Computed values

crystal & space group & theory & remark & result & experimental value \\
\hline
rock-salt ZrN & Fm$\bar{3}$m & SCAN & - & elastic constant C33 558 GPa; elastic constant C44 125 GPa; elastic constant C66 125 GPa & C44 = 138 GPa (295 K, neutron scattering) \\
chalcopyrite AlAgS$_2$ & - & SCAN & - & formation energy -0.92 eV/atom & - \\
Ti$_3$GeC$_2$ MAX phase & - & vdW-DF3-opt2 & - & isotropic shear modulus 134 GPa; isotropic Young's modulus 324 GPa; isotropic Poisson's ratio 0.207; elastic constant C11 367 GPa; elastic constant C12 96.2 GPa; elastic constant C13 99.3 GPa & shear modulus = 145 GPa (polycrystal, 298 K, resonant ultrasound spectroscopy), Young's modulus = 340 GPa, Poisson's ratio = 0.19 (300 K, ultrasonic pulse echo) \\
Rb$_4$GeP$_4$Se$_{12}$ & Pca2$_1$ & r2SCAN+D4 & - & lattice constant a 14.243 Å; lattice constant b 7.358 Å; lattice constant c 24.406 Å & a = 14.188, b = 7.357, c = 24.291 Å (293 K, diffraction, on the paper's own axes) \\
BeSO$_4$ & I$\bar{4}$ & B3LYP & - & formation energy -1.95 eV/atom & formation enthalpy = -2.03 eV/atom (298 K) \\
calcium nitride (Ca$_2$N) & R$\bar{3}$m & MS2 & - & volume 23.9 Å³/atom & volume = 24.02 Å³/atom (298 K, diffraction) \\
NaCl-type LiH & - & r2SCAN+D3 & - & theoretical band gap 3.60 eV & - \\
chalcopyrite InCuS$_2$ & I$\bar{4}$2d & r2SCAN+D4 & without LO-TO splitting & highest zone-center phonon 326 cm-1 & highest zone-centre phonon = 328 cm⁻¹ (infrared spectroscopy) \\
chalcopyrite CdGeP$_2$ & - & vdW-DF2 & - & lattice constant a 5.967 Å; lattice constant c 11.272 Å & a = 5.741, c = 10.775 Å (chalcopyrite, 298 K) \\
double perovskite AgTlCs$_2$Br$_6$ & - & r2SCAN+rVV10, corrected for spin-orbit coupling & - & formation energy -1.21 eV/atom & - \\
LaSbS2Br2 & P21/c & rev-vdW-DF2 & - & formation energy -1.38 eV/atom & - \\
DyFeO3 & Pnma & RPBE & 4f levels left out & theoretical band gap 0.75 eV & DyFeO3 (Pnma): band gap = 2.1 eV (nanostructure) \\
sodium iodide (NaI) & Fm$\bar{3}$m & revPBE+D3 & - & static dielectric constant 6.4 & static permittivity = 7.26 (NaCl type, infrared reflectivity oscillator fit) \\
yttrium gold germanide (YAuGe) & P6$_3$mc & optB86b-vdW & - & volume 20.7 Å³/atom & volume = 20.52 Å³/atom (diffraction) \\
palmierite-type Sr$_3$P$_2$O$_8$ & - & r2SCAN+rVV10 & - & volume 12.6 Å³/atom & volume = 12.76 Å³/atom (300 K, diffraction) \\
spinel Co$_3$S$_4$ & - & revPBE & in its own antiferromagnetic order & magnetic moment 0.00 μB/atom & - \\